DFT results

When alpha-cristobalite silica [P4₁2₁2] (under +0.75% shear between [110] and [001]) is calculated with non-SCC DFTB (tight binding) (remark: without LO-TO splitting), the top zone-centre optical mode is 1179 cm⁻¹. In experiments on unstrained SiO2 (P41212), the highest zone-centre phonon is 1196 cm⁻¹ (powder, infrared spectroscopy). We ran HSE06@PBE on AlInO₃ [R32] and found that its calculated lowest direct bandgap is 4.507 eV. When MoWS₃Se [P3m1] (+1.2% isotropic strain within the (0001) plane) is calculated with r2SCAN+D3(BJ), the hole conductivity effective mass (directional harmonic mean) is 0.683 m_0, the strain energy is 4.387 meV/atom and the average in-plane normal stress (+ tensile, − compressive) is 3.257 GPa. We ran optB88-vdW on 2H-tungsten diselenide and found that its lowest optical-branch frequency at the BZ center (negative for an imaginary mode) is 19.83 cm⁻¹. When NiIr₂HfSi₄ [Pm] is calculated with PET-OMat-S (machine-learned potential), the lowest optical-branch frequency at the BZ center (negative for an imaginary mode) is 69.94 cm⁻¹. We ran LAK on zinc-blende boron arsenide and found that its νH is 0.119, its calculated Vickers hardness (empirical relation) is 21.05 GPa, its longitudinal sound velocity vl (polycrystalline) is 7.986 km s⁻¹, its shear sound speed (polycrystalline) is 5.252 km s⁻¹ and its θD from elastic constants is 709.0 K. As measured, it has a Poisson's ratio of 0.22 (cubic), a microindentation hardness of 19 GPa and a Debye temperature of 800 K (zincblende). We ran GGA-PBEsol on Ni8Ge3Si5 [Pm] (-1.5% biaxial strain in the (001) plane) and found that its longest Si bond length in the first coordination shell is 2.686 Å and its strain perpendicular to the (001) plane is 1.562 %. When FePtNi2 [Pmm2] (-1.5% biaxial strain in the (001) plane) is calculated with GGA-PBE, the total magnetic moment per atom is 1.2 μB per atom. When 1T-titanium diselenide is calculated with DFT-LDA, the bulk modulus B is 52 GPa. When GaAlZr₁₀Si₆ [P3̄1m] is calculated with LAK, the DOS within ~0.4 eV of EF is 0.543 states/eV per atom. When Zr₂N₂S [P6₃/mmc] is calculated with PBE+SOC, the calculated lowest direct bandgap is 1.633 eV. When WMoCo6 [P-6m2] (at 15 GPa) is calculated with EAM (force field), the mean atomic volume is 11 A^3/atom.